Q: What does DFT (PBE) give for matlockite-type NdOCl (remark: 4f levels left out)?
A: The calculated band gap is 4.77 eV.
Experiment gives NdOCl (P4/nmm) a band gap of 4.57 eV (nanostructure).